Benchmark for C10H24N2O4 (C2/m)

### Volume
| source | value | notes |
|---|---|---|
| rVV10 | 8.477 Å³/atom | calculated |
| r2SCAN+rVV10 | 8.4 Å³/atom | calculated |
| MACE-MPA-0+D3(BJ) (machine-learned potential) | 8.861 Å³/atom | calculated |
| expt. | 9.15 Å³/atom | 298 K, diffraction |